formula; symmetry; system; theory; result; experimental value
ordered In0.5Al0.5N; I-42d, #122; -0.5% uniaxial strain along [001]; r²SCAN; "lattice constant a 4.717 Å; unit-cell edge length c 9.137 Å; volumetric mass density 5.547 g/cm³; avg. NN distance r_NN 1.963 Å; minimum first-shell coordination distance d_min of In 2.165 Å; longest In bond length in the first coordination shell 2.165 Å"; -
ZrIr2Ga; I4/mmm; -; GGA-PBEsol; electrical resistivity at 300 K 10.1 μΩ·cm; -
NbRh2Pd; P4/mmm; -; GGA-PBEsol; Debye temperature (elastic) 460.7 K; -
Ga8Sb7P; F-43m; -; GGA-PBEsol; "mean κ_lat (T = 300 K) 17.13 W/mK; average κ_L at 300 K (isotopically pure) 17.44 W/mK"; -
NbCu2Al3; P4/mmm, #123; -; GGA-PBEsol; ΔE_f -0.22 eV/atom; -
MgCdSn2Sb4; I-4, #82; -; PBEsol+D3(BJ); mean atomic volume 33.1 Å³ per atom; -
Ru3Zn; Pmmm, #47; -; SevenNet-0 (machine-learned potential); "G_H 41.50 GPa; E_VRH 117.9 GPa; Poisson's ratio (Hill) 0.421; v_L (polycrystal) 5.263 km/s; v_t (polycrystal) 1.943 km/s; Debye temperature (elastic) 273.0 K"; -
CaO; -; +0.8% biaxial strain in the (111) plane; HSE; theoretical direct gap E_g,dir 5.658 eV; unstrained CaO (Fm-3m): smallest direct gap 7.08 eV (assigned to Γ though others put the least direct gap at X, at an unstated temperature)